First-principles data

At the PBEsol level, a substitutional N impurity at the C site (site 3 of 5) in SiC (space group P3m1) (1 in every 20 substituted) (remark: doubtful) shows a net spin moment of the cell of 0.124 μB and a largest spin moment on one atom of 0.005 μB. At the MACE-MPA-0 (machine-learned potential) level, a neutral C vacancy in Ti₂InC MAX phase (32-site supercell, all Δμ = 0 relative to the elemental phases) shows a defect formation energy of 3.21 eV. According to HSE06@PBE, a (100)-cut slab of CsCNS (~8 Å thick, outermost S replaced by Se) has a calculated smallest direct gap of 4.756 eV. According to PBE0@PBE, a neutral Mo-on-W antisite in ordered W₀.₅Mo₀.₅O₂ (space group P-6m2) (periodic cell with 24 atoms) has a calculated widest gap near the Fermi level of 1.880 eV and a calculated gap between filled and empty levels of 1.880 eV. According to r2SCAN+rVV10, a neutral Al vacancy in AlSe (space group C2/m) (36-atom cell, Se-rich growth conditions) (remark: doubtful: it includes the strain energy of another functional's geometry) has a defect formation energy of 1.13 eV. According to PET-OMat-S (machine-learned potential), Y₂PtZn(110) surface (space group P4/mmm) (10.1 Å thick film) has a surface energy of 0.94 J/m². At the PBE level, the (0001) surface of β-Ge3N4 (space group P63/m) (6.2 Å film) shows an ionization potential of 6.05 eV. According to PBE, a neutral O interstitial in ordered InSb₀.₇₅As₀.₂₅ (space group P-43m) (periodic cell with 32 atoms) has a largest shift of a host atom of 0.524 Å. According to PBE+D3(BJ), 3R-WS₂ has a volume of 17.4 Å³ per atom. In the lab, WS2 (R3m) shows a volume of 17.74 Å³/atom (diffraction). According to MACE-MPA-0 (machine-learned potential), Ti₃NbCN₃ (space group Cm) has a volume of 9.9 Å³ per atom. At the PET-OMAD-S (machine-learned potential) level, RuPb₂(100) surface (space group P4₂/mnm) (10.1 Å thick film) shows a surface energy of 0.99 J/m². According to PET-OMat-S (machine-learned potential), a neutral P-on-N antisite (site 1 of 3) in TaNb₃PN₃ (space group Pm) (32-site supercell, all Δμ = 0 relative to the elemental phases) has a defect formation energy of 1.23 eV. According to r2SCAN+rVV10, a sheet of LaI2 (space group I4/mmm) (1 layer) has a work function of 3.90 eV. According to SevenNet-l3i5 (machine-learned potential), TlInP₂ (space group R3m) has a bulk modulus of 45 GPa. According to HSEsol, the (10-10) surface of wurtzite InN (space group P63mc) (9.2 Å film) has an ionization potential of 5.77 eV. At the PBEsol level, a neutral N vacancy (next to 3 In and 3 Sc) in ScInAlN3 (space group P3m1) (under -1.5% of biaxial strain in the (0001) plane, 24-atom cell, from the pure elements) shows a defect formation energy of 2.66 eV. At the PBEsol level, K₄ZnPAs(11-20) surface (space group R3m) (14.1 Å thick film) shows a surface energy of 0.32 J/m². According to PBE, Cd₂BiSbGa₂S₈ (space group C2) (remark: doubtful: the cell and its end members may not have kept one structure) has an energy of mixing from CdBiGaS4 and CdSbGaS4 in the I-4 structure of 0.442 meV/atom. At the PBE level, Mg2CdZnO4 (space group P1) shows a lattice constant a of 3.371 Å, a lattice constant b of 6.296 Å and a lattice constant c of 10.56 Å. According to HSE06@PBE, rutile SnO₂(100) surface (space group P4₂/mnm) (11.9 Å thick film) has an ionization potential of 9.30 eV. Experiment gives SnO2 (P42/mnm) an ionisation energy of 8.6 eV. According to PBE0@PBE, a neutral O interstitial in K2PtC2 (space group P-3m1) (30-atom cell) has a calculated widest gap near the Fermi level of 2.164 eV and a calculated gap between filled and empty levels of 2.164 eV. At the PBE0@PBE level, α-BeO(11-20) surface (8.1 Å thick film) shows an electron affinity of 0.73 eV. Experimentally, BeO (P63mc) has an electron affinity of 1.5 eV. At the PET-MAD-S 1.6 (machine-learned potential) level, Mg₆AlSn (space group P-6m2) shows a shear modulus (Hill average) of 20.31 GPa, a Young's modulus (Hill average) of 52.85 GPa, a highest zone-centre vibration of the computed cell of 268.9 cm⁻¹, an energy of mixing from Mg3Sn and Mg3Al in the P63/mmc structure of 3.084 meV/atom, a Poisson's ratio (Hill average) of 0.301 and a longitudinal speed of sound in a polycrystal of 5.019 km/s. According to PBE+D3(BJ), K₂AlInTe₄ (space group I-42m) has a mean electron mass of 0.31 electron masses. According to PBEsol, CaNiZnP2 (space group I-4m2) has a volume of 15.5 Å³ per atom. According to MACE-MPA-0 (machine-learned potential), WMo₂(010) surface (space group Fmmm) (8.9 Å thick film) has a surface energy of 2.92 J/m². At the PBEsol level, Cd5SeTe4 (space group R3m) shows a volume of 33.0 Å³ per atom. At the PBEsol level, the (11-20) surface of Cd2SeTe (space group R3m) (6.7 Å film) shows a surface energy of 0.30 J/m². According to PBE+D3(BJ), low cristobalite (SiO₂) (remark: doubtful: it includes the strain energy of another functional's geometry) has an energy of formation of -2.80 eV per atom. When it is measured, the formation enthalpy is -909.5 kJ/mol (α-cristobalite, 298 K). According to PET-OMat-S+D3(BJ) (machine-learned potential), Sn₃GeS₄Se₄ (space group P3m1) has an elastic constant C44 of 9.13 GPa and a Poisson's ratio (Hill average) of 0.275. At the PBE level, NiIn₂ (space group I4/mcm) shows an energy of formation of -0.12 eV per atom. According to PBE, Nb₃N₅(001) surface (space group Cmcm) (15.5 Å thick film) has a mean distance to the nearest neighbour of 1.968 Å, a distance between the film's outermost nuclei of 14.30 Å and a shortest distance between two atoms of 1.841 Å.